Simulation summary

Crystal, Space group, Theory, Result, lab value
Zn₁₁Zr, I4₁/amd, r2SCAN meta-GGA, "ε″ (interband, 0.5 eV) 83; ε″ (interband, 0.75 eV) 50; ε″ (interband, 1 eV) 34; ε″ (interband, 1.25 eV) 34; ε″ (interband, 1.5 eV) 34; ε″ (interband, 2 eV) 40", -
Ca4Zn2N, I41/amd, r2SCAN meta-GGA, Zn 3d orbital occupancy per atom 10; occupied Zn 3d band centre relative to EF -6.99 eV; N 2p orbital occupancy per atom 5.0; occupied N 2p band centre relative to EF -2.52 eV, -
CrFr₂I₆, Fm3̄m, r2SCAN+U+rVV10, density of states at the Fermi level with spin-orbit coupling 0.90 per eV per atom, -
HfNi₉Si₂, P4/mmm, r2SCAN meta-GGA, plasma energy 2.22 eV; Fermi-surface rms average of vF 2.27 ×10⁵ m/s; bulk resistivity × electron mean free path 27.1 ×10⁻¹⁶ Ω m²; minimum plasma frequency 2.20 eV; Drude plasma energy (maximum over directions) 2.23 eV; product of resistivity and electron mean free path along the most favourable axis 26.3 ×10⁻¹⁶ Ω m², -
Mg₂Pd₂Zn₁₅, R3̄m, r2SCAN meta-GGA, palladium 4d density of states at the Fermi energy per eV per palladium atom 0.12; zinc 3d density of states at the Fermi energy per eV per zinc atom 0.006, -
CaNSnY₂, P4/mmm, r2SCAN meta-GGA, plasma energy 3.29 eV; Fermi-surface rms average of vF 4.86 ×10⁵ m/s; bulk resistivity × electron mean free path 22.4 ×10⁻¹⁶ Ω m²; minimum plasma frequency 3.28 eV; Drude plasma energy (maximum over directions) 3.31 eV; product of resistivity and electron mean free path along the most favourable axis 21.9 ×10⁻¹⁶ Ω m², -
KCa2PuO6, R3, r2SCAN meta-GGA, electron effective mass mn* (density of states) 28 m₀; effective conduction band density of states (300 K) 3.8e+21 cm⁻³; energy difference from the first conduction band to the next with the same spin 0.00 eV; E_CBM(opposite spin) − E_CBM 0.17 eV; effective hole mass 15 m₀; valence band DOS mass 7.0 m₀, -
As₂PS₃Y₆, C2/m, r2SCAN meta-GGA, reflectance trough wavelength 660 nm; reflectivity at the dip wavelength 3 %, -
MoSn₃V₁₂, Pmmm, r2SCAN meta-GGA, plasma energy 1.84 eV; Fermi-surface rms average of vF 1.34 ×10⁵ m/s; bulk resistivity × electron mean free path 21.2 ×10⁻¹⁶ Ω m²; minimum plasma frequency 1.73 eV; Drude plasma energy (maximum over directions) 1.94 eV; product of resistivity and electron mean free path along the most favourable axis 19.4 ×10⁻¹⁶ Ω m², -
Pd₈Sb₂Si, C2/m, r2SCAN meta-GGA, shortest Pd–Si distance 2.39 Å; shortest Pd–Sb distance 2.62 Å, -
Co₄MgTi₅, P4/mmm, r2SCAN meta-GGA, electric field gradient (EFG) Vzz at magnesium nuclei -0.28 ×10²¹ V/m²; quadrupole asymmetry parameter for magnesium 0.00; magnitude of CQ(Mg) 1.35 MHz; highest zero-field quadrupole resonance frequency of the Mg nuclei 0.405 MHz, -
KNaO₄S, P3m1, r2SCAN shifted to the HSE06 gap, refractive index n (λ → ∞) 1.54; clamped-ion dielectric permittivity ε(∞) 2.36; n(589 nm) 1.55; double refraction at long wavelengths 0.012; 589 nm birefringence 0.012; Abbe's number 84, "refractive index = 1.49 (powder, at 589 nm, in the basal plane, grain immersion)"